formula	space group	measured	method	remark	result
AlB5As6	P-6m2	-	LDA	without LO-TO splitting	highest Γ-point phonon frequency 750 cm^-1
cubic BaZrO3	Pm-3m	volume 14.73 Å³/atom (diffraction)	r²SCAN	-	cell volume per atom 14.9 Å³ per atom